{"formula": "orthorhombic FeMgF4", "sg": "Cmmm", "case": "under uniaxial strain of -1.5% in the [001] direction", "xc": "DFT (PBE)", "average volume per atom [A^3/atom]": 12.1}
{"formula": "hexagonal titania (TiO2)", "sg": "P6_222", "observed": "TiO2 (P42/mnm): volume 10.39 Å³/atom (300 K, diffraction)", "xc": "DFT (PBEsol)", "average volume per atom [A^3/atom]": 19.7}